DFT results

OsRhAl₂ (1 1 0) (Fm3̄m), 16.9 Å slab; revPBE (remark: doubtful); density of states N(E) averaged over approximately EF ± 0.2 eV: 0.444 states/eV per atom
SiC (Pmma), (100) surface, 6.0 Å film; r2SCAN meta-GGA; density of states N(E) averaged over approximately EF ± 0.2 eV: 0.184 states/eV per atom
LaRhGe3 (I4mm), (100) surface, 6.6 Å film; vdW-DF-C09; density of states N(E) averaged over approximately EF ± 0.2 eV: 0.368 states/eV per atom
MgCdZn₂Se₂S₂ (Cm); DFT (PBEsol); crystal density: 4.426 g/cc; mean nearest-neighbour (NN) spacing: 2.395 Å; a: 14.77 Å; unit-cell parameter b: 4.029 Å; lattice parameter c: 6.972 Å; angle between the a and c axes of the conventional cell: 117.7 degrees
Li₂In₂SeS₃ (C2), neutral Se_S defect (site 2 of 2), 48-atom host supercell; HSE06@PBE; calculated widest DOS gap near the Fermi level EF: 2.959 eV; calculated HOMO-LUMO energy gap ΔEHL: 2.959 eV
WMoS₂Se₂ (P6̄m2), neutral Mo_W defect, 24-atom simulation cell, with respect to the elemental phases; rev-vdW-DF2 (remark: doubtful: it includes the strain energy of another functional's geometry); defect formation energy: -0.42 eV
Ga₄TeSe₂S (P3m1); PBE+D4; calculated widest DOS gap near the Fermi level EF: 0.330 eV; calculated HOMO-LUMO energy gap ΔEHL: 0.330 eV
InGa₂P₃ (Cm), Sn_P defect (next to 3 Ga and 1 In), biaxial ε∥ = -3.6% in (112̄0) ({110} in cubic indices), 1/12 substitution; DFT (PBE); a: 6.677 Å; unit-cell parameter b: 4.189 Å; lattice parameter c: 9.479 Å; average of the 4 shortest interatomic distances from the doping site: 2.606 Å; ΔV_atom/V_atom: 2.241 %
YCo₃B₂ (P6/mmm), neutral Co_B defect, 36-atom host supercell; AM05; density of states N(E) averaged over approximately EF ± 0.4 eV: 0.720 states/eV per atom; spin polarization ratio near the Fermi energy: -12.71 %; net magnetic moment of the simulation cell (spin only): 2.474 Bohr magnetons; maximum site-projected spin moment: 1.329 Bohr magnetons
full-Heusler LiPd₂Ge, Au_Pd defect, 1 of 16 replaced; DFT-LDA; density of states N(E) averaged over approximately EF ± 0.4 eV: 0.449 states/eV per atom
CaMg₂Sb₂, (0001) thin film, thickness ≈ 8 Å, Zn substituted for the outermost Mg; HSE06@PBE; calculated Eg (direct): 0.901 eV
Mg₅Al₃ (Amm2), Pb_Al defect (site 2 of 3), 1 of 24 replaced; MACE-MPA-0 (machine-learned potential); ΔE_sub: 0.13 eV
Ga₆P₃Sb₂As (1 0 0) (C2), 6.1 Å slab; HSE06@PBE; E_vac − E_CBM: 4.47 eV
Fe, (110) thin film, thickness ≈ 8 Å, Ru substituted for the outermost Fe; WC; calculated band gap: 0.00 eV
Cd₂ZnS₂Se (I4̄m2), neutral V_Se defect, 30-atom host supercell; DFT-LDA; calculated widest DOS gap near the Fermi level EF: 1.116 eV; calculated HOMO-LUMO energy gap ΔEHL: 1.116 eV
WCu₅ (P6₃22); revPBE; density of states N(E) averaged over approximately EF ± 0.4 eV: 0.680 states/eV per atom
Pt₂Si₃ (0001) (P6₃/mmc), 12.0 Å slab; DFT (PBEsol); γ_surf: 1.33 J/m^2
MoSSe (P6̄m2), neutral Se_S defect, 24-atom host supercell; vdW-DF-cx; calculated widest DOS gap near the Fermi level EF: 0.672 eV; calculated HOMO-LUMO energy gap ΔEHL: 0.672 eV [lab value: MoSSe (P3m1): optical gap = 1.68 eV (film, 1 layer, photoluminescence)]
D022-TiGa₃ (1 0 0), 3.7 Å slab; DFT (PBEsol); density of states N(E) averaged over approximately EF ± 0.2 eV: 0.847 states/eV per atom
CuAlO2 (Pna21), (100) surface, 7.8 Å film; PBEsol+U; E_vac − E_CBM: 4.10 eV
Pb₄C₃Ge (P3m1); PW91; calculated band gap: 0.00 eV
thorite (ThSiO₄), (1 1 0) face, 7.6 Å slab; r2SCAN+SOC; E_vac − E_CBM: 2.63 eV
Ga₂PSb (112̄0) (P3m1), 8.1 Å slab; DFT-LDA; γ_surf: 0.54 J/m^2
Pt3Au (Pm-3m), (111) surface, 9.3 Å film; MACE-MPA-0 (machine-learned potential); γ_surf: 1.28 J/m^2